First-principles data

## AlSc2GaN4 (space group C2/m)
DFT (PBEsol) results
remark: doubtful
CBM effective mass: 0.43 m0

## rhombohedral ordered Cs0.5Na0.5F (space group No. 166), (0001) plane strained biaxially by +1.5%
DFT (PBEsol) results
CBM effective mass: 0.44 m0

## monoclinic MgZn3Cd2O6 (space group No. 8), +2% biaxial (100) strain at constant perpendicular cell length
PW91 results
CBM effective mass: 0.13 m0

## cubic perovskite STO, (111) plane strained biaxially by -1.5%
DFT (PBEsol) results
CBM effective mass: 0.52 m0
lab value: SrTiO3 (Pm-3m): electron mass = 1.5 mₑ (a cyclotron mass, at a low temperature, by quantum oscillations, on electron-doped single crystals)

## trigonal ordered MgS0.5Se0.25Te0.25 (space group No. 156)
DFT (LDA) results
CBM effective mass: 0.21 m0

## Sr2OCl2 (space group Cmmm)
WC results
CBM effective mass: 0.63 m0

## monoclinic ordered Ga0.4Al0.6Sb0.4As0.6 (space group No. 8)
DFT (PBEsol) results
CBM effective mass: 0.25 m0

## spinel sodium tungstate, -3% [111] uniaxial strain
DFT (r2SCAN) results
remark: doubtful
CBM effective mass: 4.90 m0

## rhombohedral ScZnAlO4 (space group No. 160)
DFT (PBE) results
CBM effective mass: 0.41 m0

## trigonal ordered Hf0.5Zr0.5S2 (space group No. 164), +2.4% biaxial (0001) strain at constant perpendicular cell length
PBE+D3(BJ) results
CBM effective mass: 0.79 m0

## monoclinic ordered Sc0.5In0.25Al0.25N (space group No. 10)
DFT (PBE) results
CBM effective mass: 0.51 m0

## hexagonal Rb2Te (rubidium telluride) (space group No. 194), at a pressure of 3 GPa
SCAN results
CBM effective mass: 0.28 m0

## MgZnSi2N4 (space group P21), +1.6% uniaxial strain along [100]
DFT (PBEsol) results
CBM effective mass: 0.35 m0

## rhombohedral ordered In0.5Al1.5O3 (space group No. 146)
DFT (LDA) results
CBM effective mass: 0.37 m0

## AgLiTa2O6 (space group Cmmm), on the lattice of NaLiTa2O6
DFT (PBEsol) results
CBM effective mass: 0.40 m0

## trigonal HfSi5C6 (space group No. 156)
DFT (PBE) results
CBM effective mass: 0.94 m0

## tetragonal Rb2CaSnBr6 (space group No. 123)
DFT (PBE) results
CBM effective mass: 0.20 m0

## tetragonal ordered Mg0.2Cd0.8S (space group No. 82)
DFT (r2SCAN) results
CBM effective mass: 0.19 m0

## rhombohedral Zr3Si3N8 (space group No. 146), -4.5% biaxial (0001) strain at constant perpendicular cell length
DFT (LDA) results
CBM effective mass: 1.16 m0

## trigonal ordered Cd0.25Zn0.75S0.5Se0.5 (space group No. 156)
vdW-DF2 results
CBM effective mass: 0.08 m0

## tetragonal WTeMo2O12 (space group No. 75), (100) plane strained biaxially by -1.5%
GLLB-SC results
remark: doubtful
CBM effective mass: 0.37 m0

## trigonal RbAgBr2 (space group No. 164)
DFT (r2SCAN) results
CBM effective mass: 0.30 m0

## monoclinic SnSiO3 (space group No. 13)
r2SCAN+rVV10 results
CBM effective mass: 0.36 m0

## Sc2Se2Te, two-dimensional (2D) nanosheet
DFT (r2SCAN) results
CBM effective mass: 0.80 m0

## orthorhombic BaPbZr2O6 (space group No. 25)
LAK results
remark: doubtful
CBM effective mass: 0.74 m0

## W2MoS3Se3, two-dimensional (2D) nanosheet, +1% in-plane biaxial strain
GFN1-xTB (tight binding) results
CBM effective mass: 0.51 m0

## trigonal GaAl5As6 (space group No. 156)
DFT (r2SCAN) results
CBM effective mass: 0.33 m0

## monoclinic ordered Sn1.5Ge1.5N4 (space group No. 6), (001) plane strained biaxially by +1.5%
DFT (PBEsol) results
CBM effective mass: 0.15 m0

## orthorhombic MgGaAlO4 (space group No. 74), (001) plane strained biaxially by +3%
DFT (PBEsol) results
CBM effective mass: 0.32 m0

## tetragonal CdInGaSe4 (space group No. 82)
PBE+SOC results
CBM effective mass: 0.12 m0

## SnCdSe2, two-dimensional (2D) nanosheet, uniaxial strain ε_xx = +0.75%, x ∥ shortest lattice vector
DFT (r2SCAN) results
CBM effective mass: 0.33 m0

## trigonal Al2CS (space group No. 156)
PBEsol+D3 results
CBM effective mass: 0.37 m0